Computed values

We ran PET-OMat-S (machine-learned potential) on Y<sub>3</sub>PdZn<sub>2</sub> (space group P4/mmm, #123) and found that its formation energy from the elements is -0.6 eV/atom. When Pb<sub>5</sub>SnSe<sub>6</sub> (space group P4/mmm, #123) is calculated with WC (remark: doubtful: it includes the strain energy of another functional's geometry), the formation energy from the elements is -0.5 eV/atom. When SbInO<sub>3</sub> (space group R3c, #161) is calculated with r2SCAN, the formation energy from the elements is -1.6 eV/atom. We ran OFR2 on TaRuCoPt (space group Pmmm) (remark: doubtful: it includes the strain energy of another functional's geometry) and found that its formation energy from the elements is -0.4 eV/atom. We ran r2SCAN on EuFCl (space group P4/nmm, #129) and found that its formation energy from the elements is -3.5 eV/atom. We ran SCAN+rVV10 on CoCu<sub>2</sub> (space group Cmcm, #63) (remark: doubtful: it includes the strain energy of another functional's geometry) and found that its formation energy from the elements is 0.1 eV/atom. We ran PET-OMAD-S+D3(BJ) (machine-learned potential) on CaZnBiH (space group P3m1, #156) and found that its formation energy from the elements is -0.5 eV/atom. When Au2In2Bi (space group P3m1) is calculated with SevenNet-l3i5 (machine-learned potential), the formation energy from the elements is -0.1 eV/atom. When Cu2InGaO4 (space group R-3m) (2 + 2 superlattice) is calculated with HSE06, the formation energy from the elements is -1.3 eV/atom. We ran PET-MAD-S 1.6 (machine-learned potential) on CuAu-ordered CuInS<sub>2</sub> (space group P-4m2, #115) and found that its formation energy from the elements is -0.7 eV/atom. As measured, CuInS2 (I-42d) has a formation enthalpy of -221.7 kJ/mol. We ran r2SCAN on AgPtCu<sub>2</sub> (space group P2/m, #10) (1/1 superlattice) and found that its formation energy from the elements is 0.0 eV/atom. We ran r2SCAN on Nb<sub>2</sub>Fe<sub>3</sub>Pt<sub>3</sub> (space group Pmmm, #47) (remark: doubtful: it includes the strain energy of another functional's geometry) and found that its formation energy from the elements is -0.3 eV/atom. We ran r2SCAN+D3(BJ) on Cu<sub>3</sub>Sn (space group I4/mmm, #139) (remark: doubtful: it includes the strain energy of another functional's geometry) and found that its formation energy from the elements is 0.0 eV/atom. In the lab, Cu3Sn (phase not stated) shows a formation enthalpy of -8 kcal/mol (298 K). When MgZn₃Hg₂TeSSe₄ (space group Cm) (2:2 superlattice) is calculated with PET-OMAD-S (machine-learned potential), the formation energy from the elements is -0.6 eV/atom. When Hf<sub>3</sub>Nb<sub>3</sub>Sn<sub>2</sub> (space group R-3, #148) (2/2 superlattice) is calculated with r2SCAN, the formation energy from the elements is -0.2 eV/atom. When La2Y2GePTe2 (space group Cmm2) (2 + 2 superlattice) is calculated with PET-MAD-S 1.6 (machine-learned potential), the formation energy from the elements is -1.5 eV/atom. When Ti3SnN (space group Cmcm) is calculated with SevenNet-0 (machine-learned potential), the formation energy from the elements is -1.0 eV/atom. When LaGaTe<sub>2</sub> (space group Pmn2<sub>1</sub>, #31) is calculated with MS-PBEl (remark: doubtful: it includes the strain energy of another functional's geometry), the formation energy from the elements is -1.1 eV/atom. When CdI2-type PtO<sub>2</sub> is calculated with rVV10, the formation energy from the elements is -0.6 eV/atom. As measured, PtO2 (phase not stated) has a formation enthalpy of -134 kJ/mol (298 K). We ran MS2 on RhAl4 (space group I4/m) (remark: doubtful: it includes the strain energy of another functional's geometry) and found that its formation energy from the elements is -0.4 eV/atom. We ran r2SCAN on NaCuMnTeSe (space group P3m1, #156) (3/3 superlattice) and found that its formation energy from the elements is -0.7 eV/atom. When CaLaTe2 (space group P4/mmm) is calculated with HSE06, the formation energy from the elements is -1.8 eV/atom. We ran OFR2 on Ca<sub>2</sub>Cu<sub>3</sub>Ga (space group R-3m, #166) (remark: doubtful: it includes the strain energy of another functional's geometry) and found that its formation energy from the elements is -0.2 eV/atom. When CaScCuSe<sub>3</sub> (space group P2<sub>1</sub>/m, #11) is calculated with LAK (remark: doubtful: it includes the strain energy of another functional's geometry), the formation energy from the elements is -1.5 eV/atom. When Bi<sub>2</sub>VSbO<sub>8</sub> (space group P2/c, #13) (2/2 superlattice) is calculated with LDA (remark: doubtful: it includes the strain energy of another functional's geometry), the formation energy from the elements is -2.0 eV/atom. When TaCo4Cu (space group F-43m) is calculated with MACE-MPA-0 (machine-learned potential), the formation energy from the elements is -0.1 eV/atom. When BaNiRuGe2 (space group I-4m2) is calculated with AM05 (remark: doubtful: it includes the strain energy of another functional's geometry), the formation energy from the elements is -0.5 eV/atom. When MoPt2 (space group Immm) is calculated with revTPSS (remark: doubtful: it includes the strain energy of another functional's geometry), the formation energy from the elements is -0.4 eV/atom. When ZnSnGePAs (space group P1, #1) is calculated with PET-MAD-S 1.6 (machine-learned potential), the formation energy from the elements is -0.1 eV/atom. We ran PBEsol on Au<sub>3</sub>InBi<sub>2</sub> (space group I4/mmm, #139) and found that its formation energy from the elements is 0.0 eV/atom. When SrSb<sub>2</sub> (space group P2<sub>1</sub>/m, #11) is calculated with PBEsol, the formation energy from the elements is -0.7 eV/atom. We ran vdW-DF3-opt1 on Sr2Pt6BC (space group P4mm) (1 + 1 superlattice) (remark: doubtful: it includes the strain energy of another functional's geometry) and found that its formation energy from the elements is -0.5 eV/atom.